Computed values

ordered Ga0.5Al0.5As0.5Sb0.5 in R3m, Si substitutional on As (Si_As), 1/7 substitution by PBEsol → computed widest band gap in the vicinity of the Fermi level 0.447 eV, computed energy gap between occupied and unoccupied states 0.000 eV
ordered Ga1.5Al0.5O3 in R3, neutral native O interstitial (O_i), 40-atom supercell by HSE06@PBE → computed widest band gap in the vicinity of the Fermi level 4.617 eV, computed energy gap between occupied and unoccupied states 4.617 eV [measured: Ga1.5Al0.5O3 (alloy, monoclinic beta, C2/m): band gap = 5.15 eV (film, XPS energy loss onset)]
Cr2F3Cl3, Co substituting for Cr in a sheet, 25% Co by HSE06 (remark: doubtful) → computed widest band gap in the vicinity of the Fermi level 1.504 eV
LiGaSiO4 in C2/m, neutral Li vacancy (V_Li), 28-atom supercell by r2SCAN → computed widest band gap in the vicinity of the Fermi level 4.221 eV, computed energy gap between occupied and unoccupied states 0.000 eV
WMoS4 in R3m, P substituting for S (site 4 of 4), 1 in 16 by vdW-DF-cx → computed widest band gap in the vicinity of the Fermi level 0.538 eV, computed energy gap between occupied and unoccupied states 0.000 eV [measured: Mo0.5W0.5S2 (R3m): optical gap = 1.87 eV (nanostructure, 1 layer, 295 K, reflectance contrast)]
BiSb3Te6, neutral Sb vacancy (site 2 of 3) in a sheet, 20-atom cell by HSE06 (remark: doubtful: the moment doesn't fit the electron count, so bands are partly filled on this k-mesh) → computed widest band gap in the vicinity of the Fermi level 0.817 eV, computed energy gap between occupied and unoccupied states 0.000 eV, net spin magnetic moment per cell 1.5 Bohr magnetons, maximum atom-resolved spin moment 0.225 Bohr magnetons
Sc2InN3 in Immm by PBEsol → computed widest band gap in the vicinity of the Fermi level 1.068 eV, computed energy gap between occupied and unoccupied states 1.068 eV
InScZnO4 in R3m, Sn substituting for In, 1 in 4 by PBE → computed widest band gap in the vicinity of the Fermi level 1.634 eV, computed energy gap between occupied and unoccupied states 0.000 eV